Computed values

formula, space group, system, functional, remark, result, expt.
CsGaAsH, P3m1, -, DFT-PBEsol, doubtful, mean clamped-ion dielectric constant 9.164; directionally averaged long-wavelength refractive index 3.027, -
NaH3N3C3O3Cl, "R3m, #160", -, AM05, -, mean clamped-ion dielectric constant 2.346; directionally averaged long-wavelength refractive index 1.532; extraordinary minus ordinary refractive index -0.242, -
Al3 As1 P1 Sb1, "Cm, #8", -, DFT-PBEsol, doubtful, mean clamped-ion dielectric constant 10.10; directionally averaged long-wavelength refractive index 3.178, -
wurtzite zinc selenide, "P63mc, #186", uniaxially strained by +1% along [11-20], DFT-PBEsol, doubtful, mean clamped-ion dielectric constant 7.253; directionally averaged long-wavelength refractive index 2.693, "unstrained ZnSe (F-43m): electronic permittivity = 5.75 (286 K), refractive index = 2.42 (at 7000 nm)"
aluminum arsenide, -, uniaxially strained by -3% along [110], AK13, -, mean clamped-ion dielectric constant 7.351; directionally averaged long-wavelength refractive index 2.711, "unstrained AlAs (F-43m): electronic permittivity = 8.16 (300 K), refractive index = 2.97 (300 K)"
K1 Sc1 Se2, "R-3m, #166", -, DFT-PBEsol, -, mean clamped-ion dielectric constant 6.735; directionally averaged long-wavelength refractive index 2.595, -
Au4 Rb4 S1 Se2 Te1, "Imm2, #44", pressure: 2 GPa, DFT-PBEsol, -, mean clamped-ion dielectric constant 5.616; directionally averaged long-wavelength refractive index 2.370, -
Ba6 Mo1 O12 W1, "R-3, #148", -, DFT-PBEsol, -, mean clamped-ion dielectric constant 4.329; directionally averaged long-wavelength refractive index 2.081; extraordinary minus ordinary refractive index -0.067, -
H2 K1 Pd1 Rb1, "Cmcm, #63", -, DFT-PBEsol, doubtful, mean clamped-ion dielectric constant 5.582; directionally averaged long-wavelength refractive index 2.362, -
InSb2S, P-1, on the lattice of InSb2Se, DFT-PBEsol, doubtful, mean clamped-ion dielectric constant 14.52; directionally averaged long-wavelength refractive index 3.811, -
Au1 H3 K1, "I4/mmm, #139", -, DFT-PBEsol, doubtful, mean clamped-ion dielectric constant 9.387; directionally averaged long-wavelength refractive index 3.064, -
Cd2 Ge1 P4 Sn1, "I-4, #82", -, DFT-PBEsol, doubtful, "mean clamped-ion dielectric constant 13.00; κl,avg (300 K) 13.79 W m⁻¹ K⁻¹; lattice contribution to the thermal conductivity normal to the c axis at 300 K 14.03 W m⁻¹ K⁻¹; c-axis lattice thermal conductivity at 300 K 13.31 W m⁻¹ K⁻¹; mean phonon thermal conductivity κph at 300 K, excluding phonon-isotope scattering 14.53 W m⁻¹ K⁻¹; directionally averaged long-wavelength refractive index 3.606", -
Ac2 Br1 N1 O1, "P3m1, #156", -, r2SCAN+D3(BJ)-ATM, -, mean clamped-ion dielectric constant 4.668; directionally averaged long-wavelength refractive index 2.160, -
cubic SrTiO3, Pm-3m, -, DFT-r2SCAN, -, mean clamped-ion dielectric constant 5.637; directionally averaged long-wavelength refractive index 2.374; extraordinary minus ordinary refractive index 0.000, "electronic permittivity = 5.2 (perovskite), refractive index = 2.49; SrTiO3 (phase not stated): size of the birefringence = 0.001 (single crystal, 99% 18O-substituted, ferroelectric, approximate low-temperature maximum, zero field, rotating analyzer)"
Cs2SeS2, Cmc21, -, DFT-r2SCAN, -, mean clamped-ion dielectric constant 3.844; directionally averaged long-wavelength refractive index 1.961, -
SrCa4O5, C2/m, -0.8% biaxial strain in the (001) plane, r2SCAN+D4, -, mean clamped-ion dielectric constant 3.534; directionally averaged long-wavelength refractive index 1.880, -
Cu2Al2TeSeS2, P1, -, DFT-PBEsol, doubtful, mean clamped-ion dielectric constant 8.253; directionally averaged long-wavelength refractive index 2.873, -
Cs2 S2 Te1, "Cmc21, #36", -, DFT-PBEsol, doubtful, mean clamped-ion dielectric constant 6.108; directionally averaged long-wavelength refractive index 2.471, -
Al3 N2 O6 Sc3, "C2/m, #12", -, DFT-PBEsol, -, mean clamped-ion dielectric constant 4.727; directionally averaged long-wavelength refractive index 2.174, -
lithium platinate, "C2/m, #12", uniaxially strained by +1.5% along [100], HLE16, -, mean clamped-ion dielectric constant 5.272; directionally averaged long-wavelength refractive index 2.296, -
Cs1 I5 S1 Ta1 Tl1, "Imm2, #44", -, DFT-PBEsol, doubtful, mean clamped-ion dielectric constant 5.768; directionally averaged long-wavelength refractive index 2.402, -
Br1 Cs2 H3 K2, "Pmmm, #47", -, DFT (LDA), -, mean clamped-ion dielectric constant 3.042; directionally averaged long-wavelength refractive index 1.744, -
F4 O2 Rb2 Te1, "C2/m, #12", -, DFT-PBEsol, -, mean clamped-ion dielectric constant 2.440; directionally averaged long-wavelength refractive index 1.562, -
In1 Nb1 S4, "P2/c, #13", -, r2SCAN+D3(BJ)-ATM, doubtful, mean clamped-ion dielectric constant 14.13; directionally averaged long-wavelength refractive index 3.759, -
cobalt phosphoselenide, "P213, #198", -, DFT-r2SCAN, -, mean clamped-ion dielectric constant 19.17; directionally averaged long-wavelength refractive index 4.378; extraordinary minus ordinary refractive index 0.000, -
alpha-ZnP2, P43212, "+3% biaxial strain in the (001) plane, other dimensions held", r2SCAN+D3(BJ), -, mean clamped-ion dielectric constant 8.977; directionally averaged long-wavelength refractive index 2.996, "unstrained ZnP2 (P41212): refractive index = 3.28 (single crystal, at 632.8 nm, in the basal plane, 293 K)"
Cd1 Hg1 Mg2 S1 Se3, "Amm2, #38", -, DFT-PBEsol, doubtful, mean clamped-ion dielectric constant 6.624; directionally averaged long-wavelength refractive index 2.574, -
Ba5 P1 Sb3, "Cmc21, #36", -, DFT-PBEsol, doubtful, mean clamped-ion dielectric constant 11.82; directionally averaged long-wavelength refractive index 3.439, -
Ag3 C6 Li1 Na2, "R32, #155", uniaxially strained by +2.25% along [11-20], r2SCAN+D3(BJ)-ATM, -, mean clamped-ion dielectric constant 3.560; directionally averaged long-wavelength refractive index 1.887, -
Li3 Sb1 Se2 Te2, "Cmm2, #35", -, DFT-PBEsol, doubtful, mean clamped-ion dielectric constant 4.771; directionally averaged long-wavelength refractive index 2.184, -
Ba1 O4 Sr1, "Pmmn, #59", "(2,2) superlattice", DFT-r2SCAN, -, mean clamped-ion dielectric constant 3.099; directionally averaged long-wavelength refractive index 1.760, -
Al1 B1 Ga2 P4, "Amm2, #38", -, DFT-r2SCAN, doubtful, mean clamped-ion dielectric constant 9.278; directionally averaged long-wavelength refractive index 3.046, -